Simulation summary

Calculations on ZnBa2H6 (P-3m1, No. 164) with r2SCAN+rVV10 yield a volume of 13.1 Å³/atom.

With DFT-r2SCAN, we obtain for AlCuSi2P4 (I-42m, No. 121) a volume of 18.4 Å³/atom.

Calculations on Co2NbScSi2 (Pmn2_1, No. 31) with DFT-r2SCAN yield a volume of 13.8 Å³/atom.

With DFT-r2SCAN, we obtain for Ta4Bi10AgLaO28 (P1, No. 1) a volume of 14.7 Å³/atom.

Calculations on Ge2MoO6 (P2_1/c, No. 14) with r2SCAN+U yield a volume of 9.9 Å³/atom.

With DFT-HSE06, we obtain for Sr3As2O4F4 (P2_1/c, No. 14) a volume of 17.2 Å³/atom.

With DFT-r2SCAN, we obtain for AlFe2GeSi (Pmma, No. 51) a volume of 12.6 Å³/atom.

With r2SCAN+rVV10, we obtain for Y2KPTe2 (P-3m1, No. 164) a volume of 30.1 Å³/atom.

When VO2 (P21/c) is measured, the volume is 9.79 Å³/atom (diffraction). With r2SCAN+U, we obtain for vanadium dioxide(M) a volume of 9.9 Å³/atom.

With DFT-PBEsol, we obtain for Nb12Si11B (Amm2, No. 38) a volume of 14.8 Å³/atom.

With DFT-r2SCAN, we obtain for Zr3ScC3Br2 (P2/m, No. 10) a volume of 17.1 Å³/atom.

With DFT-r2SCAN, we obtain for V2CN (R-3m, No. 166) a volume of 8.9 Å³/atom.

With DFT-r2SCAN, we obtain for AuPd2Er5 (Cmcm, No. 63) a volume of 23.5 Å³/atom.

With r2SCAN+U, we obtain for W12In11CuO48 (Fmmm, No. 69) a volume of 12.1 Å³/atom.

Calculations on Zr5N6 (P6_3/mmc, No. 194) with DFT-r2SCAN yield a volume of 12.0 Å³/atom.

Calculations on MoGd2O6 (I4_1/acd, No. 142) with DFT-r2SCAN yield a volume of 13.4 Å³/atom.

With DFT-r2SCAN, we obtain for Ti2MgO3 (R-3m, No. 166) a volume of 9.4 Å³/atom.

With DFT-r2SCAN, we obtain for In3Mg2AgLi2S8 (P-4, No. 81) a volume of 23.2 Å³/atom.

Calculations on Cu2NiSi (P21/m) with DFT-r2SCAN yield a volume of 11.2 Å³/atom.

Calculations on LiFeAs2O7 (C2) with r2SCAN+U yield a volume of 11.7 Å³/atom.

Calculations on Cu12GeV4Te16 (I-43m) with DFT-r2SCAN yield a volume of 25.8 Å³/atom.

Calculations on GaV2O4 (I41/amd) with DFT-r2SCAN yield a volume of 10.4 Å³/atom.

Calculations on V4Ru2Pt3 (I4/mmm) with DFT-r2SCAN yield a volume of 14.1 Å³/atom.

Experiment gives Ni2LaP2 (I4/mmm) a volume of 15.47 Å³/atom (diffraction). Calculations on Ni2LaP2 (I4/mmm, No. 139) with DFT-r2SCAN yield a volume of 16.0 Å³/atom.